First-principles data

Crystal & Symmetry & Case & Theory & Result & experimental value \\
\hline
MoSSe & #8 & - & PBE+D3(BJ) & a-axis lattice constant 12.58 Å; unit-cell edge length b 3.217 Å; lattice parameter c 5.568 Å; volumetric mass density 6.181 g cm⁻³; mean nearest-neighbour distance 2.439 Å; β (conventional cell) 99.20 ° & - \\
GaAl$_2$PAs$_2$ & #156 & substitutional S impurity at the As site (next to 4 Al), 1 in 8 & DFT (PBE) & a-axis lattice constant 4.003 Å; lattice parameter c 9.756 Å; ⟨d$_{NN}$⟩ (dopant site, 4-fold coordination) 2.471 Å; relative change in volume per atom -0.439 % & - \\
NaAg2 & P6/mmm & - & DFT (PBEsol) & a-axis lattice constant 4.849 Å; lattice parameter c 2.807 Å & - \\
ordered Sn$_{0.5}$Si$_{1.5}$GeC & #156 & - & DFT (PBEsol) & a-axis lattice constant 3.596 Å; lattice parameter c 12.10 Å & - \\
Nb$_3$Ir & #223 & - & DFT (PBEsol) & a-axis lattice constant 5.113 Å & a = 5.131 Å (A15, 298 K) \\
BiSbSe$_2$Te & #12 & - & PBE+D3(BJ) & a-axis lattice constant 19.35 Å; unit-cell edge length b 4.161 Å; lattice parameter c 7.223 Å; volumetric mass density 7.093 g cm⁻³; mean nearest-neighbour distance 2.883 Å; β (conventional cell) 97.08 ° & - \\
PtNiSi & Imm2 & under +3% of biaxial strain in the (110) plane & DFT (PBEsol) & a-axis lattice constant 3.727 Å; unit-cell edge length b 3.990 Å; lattice parameter c 5.642 Å & - \\
wurtzite CdTe & #186 & - & DFT (PBEsol) & a-axis lattice constant 4.585 Å; lattice parameter c 7.520 Å; volumetric mass density 5.822 g cm⁻³; mean nearest-neighbour distance 2.811 Å; min. internuclear distance 2.811 Å & a = 4.57, c = 7.47 Å (hexagonal), density 5.9 g/cm³ (wurtzite, 300 K) \\
ordered Hf$_{0.5}$Zr$_{0.5}$Al$_3$ & #107 & - & DFT (PBEsol) & a-axis lattice constant 3.977 Å; lattice parameter c 17.12 Å & - \\
B2 MnRh & - & - & DFT (PBEsol) & a-axis lattice constant 2.997 Å; volumetric mass density 9.737 g cm⁻³; mean nearest-neighbour distance 2.595 Å; min. internuclear distance 2.595 Å & a = 3.044 Å \\
Ca3Ag3P2As & P3 & - & DFT (PBEsol) & a-axis lattice constant 6.989 Å; lattice parameter c 4.178 Å & - \\
PbHfO$_3$ & #99 & - & DFT (PBEsol) & a-axis lattice constant 4.097 Å; lattice parameter c 4.172 Å; volumetric mass density 10.28 g cm⁻³; mean nearest-neighbour distance 2.134 Å; average distance d$_{avg}$ from Hf to the 6 nearest atoms 2.071 Å & - \\
Ti$_2$CSn MAX phase & - & substitutional Ta impurity at the Ti site, 25% Ta & DFT (r2SCAN) & a-axis lattice constant 3.168 Å; lattice parameter c 13.83 Å; ⟨d$_{NN}$⟩ (dopant site, 3-fold coordination) 2.203 Å; relative change in volume per atom 0.716 % & - \\
MgZn$_2$O$_3$ & #156 & - & DFT (r2SCAN) & a-axis lattice constant 3.253 Å; lattice parameter c 15.51 Å & - \\
B$_3$AlP$_4$ & #115 & - & DFT (PBEsol) & a-axis lattice constant 3.324 Å; lattice parameter c 9.787 Å & - \\
Zn$_6$S$_5$Se & #156 & substitutional Br impurity at the S site (site 5 of 5), 1 in 20 & DFT (r2SCAN) & a-axis lattice constant 3.869 Å; lattice parameter c 18.93 Å; ⟨d$_{NN}$⟩ (dopant site, 4-fold coordination) 2.660 Å; relative change in volume per atom 1.808 % & - \\
BiIr2NbS8 & - & 2D form & DFT (r2SCAN) & a-axis lattice constant 3.577 Å; unit-cell edge length b 12.08 Å; out-of-plane distance between the outermost atoms 3.195 Å & - \\
TbLaCo$_4$ & #216 & substitutional Sr impurity at the Tb site, 1 in 4 & DFT (PBEsol) & a-axis lattice constant 7.091 Å; ⟨d$_{NN}$⟩ (dopant site, 16-fold coordination) 3.027 Å; relative change in volume per atom 1.861 % & - \\
ordered In$_{0.5}$Ga$_{0.5}$P & #31 & - & DFT (PBEsol) & a-axis lattice constant 3.982 Å; unit-cell edge length b 6.941 Å; lattice parameter c 6.540 Å; volumetric mass density 4.528 g cm⁻³; mean nearest-neighbour distance 2.397 Å; min. internuclear distance 2.345 Å & - \\
ordered Ta$_{0.5}$Nb$_{0.5}$W$_{2.5}$Mo$_{0.5}$ & #160 & - & DFT (r2SCAN) & a-axis lattice constant 4.525 Å; lattice parameter c 22.14 Å & - \\
TiSTe & - & ultrathin sheet, under +3% of biaxial strain in its plane & DFT (PBEsol) & a-axis lattice constant 3.626 Å; out-of-plane distance between the outermost atoms 3.016 Å & - \\
ordered W$_{0.5}$Mo$_{0.5}$Se$_2$ & #2 & - & PBE+D3(BJ) & a-axis lattice constant 3.278 Å; unit-cell edge length b 5.678 Å; lattice parameter c 13.16 Å & - \\
TaPt$_3$S$_2$Se$_6$ & #6 & - & PBE+D3(BJ) & a-axis lattice constant 8.229 Å; unit-cell edge length b 3.613 Å; lattice parameter c 8.260 Å & - \\
RuTiO$_4$ & #65 & - & DFT (PBE) & a-axis lattice constant 6.547 Å; unit-cell edge length b 6.662 Å; lattice parameter c 2.968 Å; volumetric mass density 5.463 g cm⁻³; mean nearest-neighbour distance 1.972 Å; min. internuclear distance 1.955 Å & - \\
Ti & #229 & - & DFT (PBE) & a-axis lattice constant 3.249 Å; volumetric mass density 4.633 g cm⁻³; mean nearest-neighbour distance 2.814 Å; average distance d$_{avg}$ from Ti to the 8 nearest atoms 2.814 Å & a = 3.307 Å (β), density 4.35 g/cm³ (β, high-temperature phase, first solid formed on freezing) \\
Cu2Al3 & P-3m1 & - & DFT (PBE) & a-axis lattice constant 4.143 Å; lattice parameter c 5.045 Å; volumetric mass density 4.607 g cm⁻³; mean nearest-neighbour distance 2.479 Å; min. internuclear distance 2.468 Å & a = 4.106, c = 5.094 Å (τ3) \\
PbSb$_2$O$_3$S$_3$ & #8 & - & DFT (r2SCAN) & a-axis lattice constant 5.887 Å; unit-cell edge length b 9.908 Å; lattice parameter c 5.886 Å; volumetric mass density 5.757 g cm⁻³; mean nearest-neighbour distance 2.211 Å; average distance d$_{avg}$ from Sb to the 3 nearest atoms 2.042 Å & - \\
ordered Hf$_{0.5}$Zr$_{0.5}$N & #12 & substitutional O impurity at the N site (next to 2 Hf and 4 Zr), 6.25% O & DFT (PBE) & a-axis lattice constant 10.71 Å; unit-cell edge length b 3.222 Å; lattice parameter c 5.617 Å; ⟨d$_{NN}$⟩ (dopant site, 6-fold coordination) 2.366 Å; relative change in volume per atom 0.178 % & - \\
GaAlWO$_6$ & #113 & - & DFT (PBE) & a-axis lattice constant 4.588 Å; lattice parameter c 8.854 Å; volumetric mass density 6.711 g cm⁻³; mean nearest-neighbour distance 1.919 Å; min. internuclear distance 1.887 Å & - \\
BaMgMnO3 & C2 & Ga substituting for Mg, 1 in 6 & DFT (PBE) & a-axis lattice constant 5.583 Å; unit-cell edge length b 10.91 Å; lattice parameter c 3.569 Å; ⟨d$_{NN}$⟩ (dopant site, 5-fold coordination) 2.035 Å; relative change in volume per atom 0.628 % & - \\
LiTiO2 & I41/amd & - & DFT (PBE) & a-axis lattice constant 4.068 Å; lattice parameter c 8.500 Å; volumetric mass density 4.099 g cm⁻³; mean nearest-neighbour distance 2.034 Å; min. internuclear distance 2.034 Å & LiTiO2 (Fm-3m): density 3.8 g/cm³ (powder, cubic, disordered Li and Ti) \\
Mg$_3$Cd$_3$S$_3$Te$_2$Se & #157 & - & DFT (PBE) & a-axis lattice constant 7.499 Å; lattice parameter c 7.016 Å; volumetric mass density 4.084 g cm⁻³; mean nearest-neighbour distance 2.557 Å; min. internuclear distance 2.458 Å & - \\